Calculated properties

1. NaLuS2 (R-3m), on the r2SCAN structure: G₀W₀@r2SCAN, plus r2SCAN's shift by spin-orbit coupling calculated least direct gap 5.02 eV
2. Rb$_{3}$Ta$_{2}$AsS$_{11}$ (Cc): DFT (PBEsol) lattice constant a 14.402 Å, lattice constant b 12.961 Å, lattice constant c 9.517 Å, cell angle β 98.47 degrees
3. potassium lead chloride KPb$_{2}$Cl$_{5}$ (P2$_{1}$/c), r2SCAN+rVV10 optimized structure: r2SCANh (remark: it relaxed far from the starting structure) calculated band gap 4.67 eV [measured: band gap 4.79 eV (monoclinic)]
4. zirconium tungsten oxide ZrW$_{2}$O$_{8}$ (P2$_{1}$3): r2SCANh energy of formation -2.64 eV per atom
5. Ba$_{5}$In$_{4}$Te$_{4}$S$_{7}$ (Imm2): r2SCAN+rVV10 volume 31.6 Å³ per atom [measured: volume 31.43 Å³/atom (293 K, diffraction)]
6. cubic CsSnCl$_{3}$ (Pm$\bar{3}$m): r2SCAN meta-GGA volume 34.5 Å³ per atom [measured: volume 33.35 Å³/atom (diffraction)]
7. marcasite RuP$_{2}$, structure relaxed at the r²SCAN level: r2SCAN0 calculated band gap 1.80 eV [measured: optical gap 1.0 eV (298 K, approximate, sintered sample, diffuse reflectance)]
8. strontium bismuth niobium oxide SrBi$_{2}$Nb$_{2}$O$_{9}$ (Cmc2$_{1}$): DFT (PBE) lattice constant a 25.345 Å, lattice constant b 5.625 Å, lattice constant c 5.667 Å [measured: a = 25, b = 5.506, c = 5.506 Å (diffraction, on the paper's own axes)]
9. cubic GaAs: DFT (PBEsol) static permittivity 16.2 [measured: static permittivity 12.9 (zincblende, 300 K)]
10. chalcopyrite CuInTe$_{2}$: HSEsol lattice constant a 6.170 Å, lattice constant c 12.372 Å [measured: a = 6.179, c = 12.36 Å]
11. thulium zinc sulfide Tm$_{2}$ZnS$_{4}$ (Pnma): MS2 (remark: 4f levels left out) calculated least direct gap 2.62 eV [measured: band gap 3.6 eV (olivine type)]
12. Ta (Im$\bar{3}$m): HSEsol bulk modulus 215 GPa [measured: bulk modulus 197.8 GPa (polycrystal, ultrasonic interferometry with X-ray diffraction to 12 GPa)]
13. gray As (R-3m): OFR2 lattice constant a 3.769 Å, lattice constant c 10.333 Å [measured: a = 3.76, c = 10.555 Å (arsenic structure, 299 K, X-ray diffraction)]
14. Ti2GeC MAX phase (P63/mmc): RPBE longitudinal speed of sound 7.18 km/s, transverse speed of sound 4.31 km/s, Debye temperature 593 K [measured: Debye temperature 625 K (211 MAX phase, calorimetric)]
15. cesium samarium cadmium selenide CsSmCdSe$_{3}$ (Cmcm): BEEF-vdW volume 34.4 Å³ per atom [measured: volume 31.66 Å³/atom (153 K, diffraction)]
16. anatase TiO$_{2}$ (I4$_{1}$/amd): r2SCAN+D4 highest phonon at Γ with LO-TO splitting 868 cm⁻¹
17. hexagonal WC (P$\bar{6}$m2): LAK lattice constant a 2.926 Å, lattice constant c 2.851 Å [measured: a = 2.906, c = 2.837 Å (X-ray diffraction)]
18. tungsten boride WB$_{4}$ (P6$_{3}$/mmc), structure relaxed at the r²SCAN level: RPA bulk modulus 290 GPa [measured: WB4 (hexagonal hP10, P63/mmc): bulk modulus 262.5 GPa (single crystal, 295 K, single-crystal X-ray diffraction under pressure to 54 GPa)]
19. cubic UN: OFR2 spin moment of U 1.00 μB [measured: ordered moment 0.75 μB (NaCl type, for U, 0 K, neutron diffraction)]
20. spinel ZnFe$_{2}$O$_{4}$, geometry optimized at the r²SCAN+U level: G₀W₀@r2SCAN+U calculated least direct gap 3.14 eV [measured: smallest direct gap 2.3 eV (spinel, optical)]
21. SbAs (R3m): r2SCANh energy of formation 0.01 eV per atom
22. vanadium oxide V$_{4}$O$_{7}$ (P$\bar{1}$), geometry optimized at the r²SCAN+U level: mTASK calculated band gap 0.08 eV [measured: band gap 0.15 eV]
23. sodium iodide NaI (Fm$\bar{3}$m): optB86b-vdW volume 33.3 Å³ per atom [measured: volume 33.90 Å³/atom (diffraction)]
24. Ba$_{2}$TiGe$_{2}$O$_{8}$ (Cmm2): r2SCANh volume 15.8 Å³ per atom [measured: volume 15.61 Å³/atom (diffraction)]
25. pyrite-type RuS$_{2}$ (Pa$\bar{3}$): r2SCAN-L lattice constant a 5.662 Å [measured: a = 5.58 Å (pyrite)]
26. zinc-blende HgSe (F$\bar{4}$3m): AM05 isotropic shear modulus 15.6 GPa, isotropic Young's modulus 42.1 GPa, isotropic Poisson's ratio 0.354, elastic constant C11 59.3 GPa, elastic constant C12 42.8 GPa, elastic constant C13 42.8 GPa [measured: shear modulus 14.8 GPa (isotropic average of measured elastic constants), Poisson's ratio 0.361 (isotropic average of measured elastic constants), C11 69 GPa (0 K, 10 MHz ultrasonic pulse-echo), C12 43.1 GPa (at 300 K, by pulse-echo sound-velocity measurements)]
27. Eu$_{2}$O$_{2}$(SO$_{4}$) (C2/c): DFT-LDA calculated band gap 0.00 eV
28. schreibersite (Fe$_{3}$P): B3LYP volume 12.8 Å³ per atom
29. sulvanite Cu$_{3}$NbS$_{4}$: AM05 calculated band gap 1.68 eV
30. strontianite (SrCO3) (Pnma): optB86b-vdW bulk modulus 64 GPa [measured: bulk modulus 59 GPa (strontianite (aragonite type), single crystal, 298 K, adiabatic, aggregate from single-crystal stiffnesses, Brillouin spectroscopy)]
31. silver vanadium oxide Ag$_{3}$VO$_{4}$ (C2/c): PBE+U energy of formation -1.23 eV per atom
32. Co2FeSi (Fm-3m): BEEF-vdW energy of formation -0.35 eV per atom [measured: formation enthalpy -154 kJ/mol (powder, 298 K, high-temperature direct synthesis calorimetry)]